Computed values

formula & space group & method & volume [Å³ per atom] & experimental value \\
\hline
α-tin & #227 & DFT-PBE & 36.5 & volume 34.19 Å³/atom (diffraction) \\